Calculated properties

| compound | symmetry | case | functional | remark | result | experiment |
|---|---|---|---|---|---|---|
| tetragonal CaMg₂Cu₂ | I4/mmm | - | GGA-PBEsol | - | c33 85.33 GPa; c44 23.50 GPa; Hill-averaged Poisson ratio 0.316; polycrystalline P-wave velocity 4.748 km s⁻¹; polycrystalline transverse sound velocity 2.463 km s⁻¹; Debye temperature derived from elastic moduli 302.1 K | - |
| orthorhombic BaPdZn₂Ge | Imm2 | at a pressure of 2 GPa | GGA-PBEsol | - | cell volume per atom 20 A^3/atom | - |
| cubic perovskite RbMgCl₃ | - | (110) plane strained biaxially by -0.5% | HSE | - | cell volume per atom 25 A^3/atom | unstrained RbMgCl3 (P63/mmc): volume 25.54 Å³/atom (diffraction) |
| Al2SSe2 | C2/m | - | r²SCAN | without LO-TO splitting | highest Γ-point phonon frequency 437 1/cm | - |
| trigonal MgCO₃ | P321 | -1% [0001] uniaxial strain | GGA-PBEsol | - | elastic strain energy 0.536 meV per atom; uniaxial stress σ (positive in tension) -1.434 GPa | - |
| rhombohedral ZrNb₂N₃ | R32 | - | r²SCAN | - | cell volume per atom 11 A^3/atom | - |
| H5NCl2 | Imm2 | at 4 GPa | HSE06+D3 | - | cell volume per atom 12 A^3/atom | - |
| hexagonal MoN | P6₃/mmc | +0.5% [0001] uniaxial strain | MACE-MPA-0 (machine-learned potential) | - | lowest optical phonon frequency at Γ (imaginary shown as negative) 103.8 1/cm | - |
| orthorhombic InAu₂Sb | Pmmm | - | HSE | doubtful | N(E) within ~0.2 eV of E_F 0.320 states/eV per atom | - |
| monoclinic ReSSe | C2/m | - | LDA | - | N(E) within ~0.2 eV of E_F 0.726 states/eV per atom | - |
| monoclinic LaSc₂F₃At₆ | Cm | - | PET-MAD-S 1.6+D3(BJ) (machine-learned potential) | without LO-TO splitting | highest Γ-point phonon frequency 281 1/cm | - |
| rhombohedral Ba₂OsBiO₆ | R3̄ | uniaxial strain ∥ [11̄00]: +1.5%, transverse dimensions constant | GGA-PBEsol | not the ground state; without LO-TO splitting | highest Γ-point phonon frequency 701 1/cm | - |
| Cd5S2Se3 | R3m | - | LDA | - | cell volume per atom 26 A^3/atom | - |
| monoclinic Ag₂HgSiSe₃Te | Cm | (001) plane strained biaxially by -0.75% | HSE | - | theoretical lowest direct bandgap 0.915 eV; elastic strain energy 0.480 meV per atom; mean biaxial stress (tension positive) -0.372 GPa | - |
| Cs2NaCdF6 | Fm-3m | +3.6% biaxial strain in the (001) plane, other dimensions held | r²SCAN | - | N(E) within ~0.2 eV of E_F 0.890 states/eV per atom; elastic strain energy 11.48 meV per atom; mean biaxial stress (tension positive) 2.564 GPa | - |
| trigonal Pt₇Ni₂ | P3̄1m | (112̄0) plane strained biaxially by +2.4% | MEAM (force field) | - | elastic strain energy 14.89 meV per atom; mean biaxial stress (tension positive) 6.747 GPa | - |